| Compound | Space group | Case | Theory | Remark | Result | measured |
|---|---|---|---|---|---|---|
| LiFeAl2O6 | C2/m | Mn substituting for Fe, 1 in 5 | r2SCAN+rVV10 | not the ground state | calculated widest gap near the Fermi level 0.858 eV; calculated gap between filled and empty levels 0.153 eV | - |
| tetragonal MgHgSe2 | I-42d | neutral missing Mg atom (V_Mg), 32-atom supercell | PBEsol | - | calculated widest gap near the Fermi level 0.736 eV; calculated gap between filled and empty levels 0.000 eV | - |
| trigonal Ba3CaGe2O8 | P-3m1 | - | GW (G0W0@r2SCAN) | - | calculated widest gap near the Fermi level 6.452 eV; calculated gap between filled and empty levels 6.452 eV | - |
| orthorhombic Ga3AlPAs3 | Pmm2 | - | WC | - | calculated widest gap near the Fermi level 0.923 eV; calculated gap between filled and empty levels 0.923 eV | - |
| tetragonal Ba2UCuO6 | I4/m | S incorporated on the O sublattice (S_O) (4-fold site), 1 of 18 replaced | HSE12s | doubtful | calculated widest gap near the Fermi level 2.325 eV; calculated gap between filled and empty levels 2.325 eV; net spin moment of the cell 1 μB; largest spin moment on one atom 0.805 μB | - |
| Bi2Sb2Ga2Te9 | - | Sn incorporated on the Sb sublattice (Sn_Sb) in a sheet, 1 of 4 replaced | HSE06 | - | calculated widest gap near the Fermi level 0.819 eV; calculated gap between filled and empty levels 0.000 eV | - |
| GdTaO4 | P2/c | C substituting for O (3-fold site), 12.5% C | HSE06 | doubtful | calculated widest gap near the Fermi level 2.090 eV | - |
| rhombohedral LiScHf2O6 | R3 | Cd incorporated on the Li sublattice (Cd_Li), 1 of 4 replaced | HSE06 | - | calculated widest gap near the Fermi level 5.883 eV; calculated gap between filled and empty levels 0.000 eV | - |
| orthorhombic Cs2Li2HfSe4 | C222 | Rb incorporated on the Cs sublattice (Rb_Cs), 1 of 8 replaced | HISS | - | calculated widest gap near the Fermi level 3.960 eV; calculated gap between filled and empty levels 3.960 eV | - |
| tetragonal barium zirconium oxide | I4/mcm | Ta incorporated on the Zr sublattice (Ta_Zr), 1 of 8 replaced | HSE06 | - | calculated widest gap near the Fermi level 4.455 eV; calculated gap between filled and empty levels 0.000 eV | undoped BaZrO3 (cubic perovskite, Pm-3m): band gap = 5.3 eV |
| tetragonal Hf2ZrNi4Sb4 | I-42m | neutral missing Ni atom (V_Ni), 33-atom supercell | r2SCANh | - | calculated widest gap near the Fermi level 0.869 eV; calculated gap between filled and empty levels 0.869 eV | - |
| NaC4N3 | P-1 | O substituting for N (site 1 of 3), 1 in 18 | HSEsol | - | calculated widest gap near the Fermi level 3.358 eV; calculated gap between filled and empty levels 3.358 eV; net spin moment of the cell 1 μB; largest spin moment on one atom 0.321 μB | - |
| chalcopyrite silver indium ditelluride | - | Mn incorporated on the Ag sublattice (Mn_Ag), 1 of 8 replaced | HSE06 | doubtful: the moment doesn't fit the electron count, so bands are partly filled on this k-mesh | calculated widest gap near the Fermi level 0.879 eV; calculated gap between filled and empty levels 0.000 eV; net spin moment of the cell 4.5 μB; largest spin moment on one atom 4.590 μB | undoped AgInTe2 (I-42d): band gap = 0.96 eV |
| monoclinic Hf3PtS8 | C2/m | Bi incorporated on the S sublattice (Bi_S) (site 3 of 4), 1 of 24 replaced | HSE06+D3(BJ) | doubtful: a hybrid seldom loses a moment, so this one has probably kept a false state from its start | calculated widest gap near the Fermi level 0.531 eV; calculated gap between filled and empty levels 0.000 eV; net spin moment of the cell 0.000 μB; largest spin moment on one atom 0.000 μB | - |
| trigonal Cd4Zn2Se3Te3 | P3m1 | Bi incorporated on the Cd sublattice (Bi_Cd) (site 3 of 4), 1 of 12 replaced | r2SCAN | - | calculated widest gap near the Fermi level 1.012 eV; calculated gap between filled and empty levels 0.000 eV | - |
| c-trizirconium tetranitride | I-43d | Li incorporated on the Zr sublattice (Li_Zr), 1 of 12 replaced | HSE06 | doubtful | calculated widest gap near the Fermi level 1.724 eV; net spin moment of the cell 0.250 μB; largest spin moment on one atom 0.032 μB | undoped Zr3N4 (cubic (c-Zr3N4), I-43d): band gap = 1.6 eV |